Simulation summary

Q: What does vdW-DF-cx give for cubic La-Pd compound LaPd$_5$ [F$\bar{4}$3m]?
A: The V/N is 18 Å³/atom.
Experiment gives LaPd5 (P6/mmm) a volume of 17.97 Å³/atom (diffraction).

Q: What does PBEsol give for rhombohedral Ag-Pb compound Ag$_4$Pb [R$\bar{3}$m]?
A: The V/N is 19 Å³/atom.

Q: What does PBEsol give for tetragonal ZrPb$_2$O$_2$Se$_2$ [I4/mmm] (+3% uniaxial deformation along [110])?
A: The V/N is 20 Å³/atom.

Q: What does HSE06 give for hexagonal potassium yttrium oxide KYO$_2$ [P6$_3$/mmc] (under 10 GPa)?
A: The V/N is 15 Å³/atom.

Task: estimate the BEEF-vdW result for trigonal RhTeBr [P3m1].
Answer: V/N 28 Å³/atom

Task: estimate the PBEsol result for orthorhombic HgCd$_3$SeS$_3$ [Ima2].
Answer: V/N 26 Å³/atom

Task: estimate the r2SCAN result for tetragonal Zr-Ti-Ir-Cu compound ZrTiIr$_4$Cu$_2$ [P4/mmm] ((100) biaxial strain, ε = -1%).
Answer: V/N 14 Å³/atom

Q: What does PBEsol give for Ru4Co [Immm]?
A: The V/N is 13 Å³/atom.

Q: What does PBEsol give for rhombohedral Ti-Ni compound TiNi$_4$ [R$\bar{3}$m]?
A: The V/N is 11 Å³/atom.

Task: estimate the PBEsol result for hexagonal Sr-In compound SrIn [P6$_3$/mmc].
Answer: V/N 39 Å³/atom

Task: estimate the PBEsol result for orthorhombic InGaPAs [Pmm2].
Answer: V/N 24 Å³/atom

Task: estimate the r2SCAN+D3(BJ) result for hexagonal Ta$_2$WS$_4$Se$_2$ [P$\bar{6}$m2].
Answer: V/N 20 Å³/atom

Q: What does MACE-MPA-0 (machine-learned potential) give for hexagonal Zr-Cu-Pb compound ZrCu$_2$Pb [P6$_3$/mmc]?
A: The V/N is 18 Å³/atom.

Task: estimate the PET-OMAD-S (machine-learned potential) result for trigonal Sn$_4$Cd$_2$Se$_5$Te [P3m1].
Answer: V/N 26 Å³/atom

Q: What does PET-OMat-S (machine-learned potential) give for orthorhombic VBa$_2$O$_3$H [Immm] (under 3 GPa)?
A: The V/N is 15 Å³/atom.

Task: estimate the r2SCAN result for hexagonal barium gold nickel antimonide Ba$_2$AuNiSb$_2$ [P$\bar{6}$m2].
Answer: V/N 30 Å³/atom

Task: estimate the PBEsol result for rhombohedral Mo-Fe-Ir-Pb compound MoFeIrPb [R3m].
Answer: V/N 16 Å³/atom

Q: What does r2SCAN+D3(BJ) give for ferroelectric thiourea (CH$_4$N$_2$S) (under 2 GPa)?
A: The V/N is 9 Å³/atom.

Task: estimate the r2SCAN result for tetragonal W-Co-Cu compound WCo$_2$Cu [I4/mmm].
Answer: V/N 12 Å³/atom

Task: estimate the PBEsol result for W.
Answer: V/N 16 Å³/atom
As measured, it has a volume of 15.85 Å³/atom (diffraction).

Task: estimate the PBEsol result for monoclinic SnCd$_5$S$_5$Se [Cm].
Answer: V/N 26 Å³/atom

Q: What does MACE-MPA-0 (machine-learned potential) give for orthorhombic SnPb$_3$Se$_3$Te [Amm2]?
A: The V/N is 31 Å³/atom.

Q: What does PBEsol give for W2Ir3Ru3 [P-3m1]?
A: The V/N is 14 Å³/atom.

Q: What does HISS+SOC give for BaZnPb6 [P4/mmm]?
A: The V/N is 33 Å³/atom.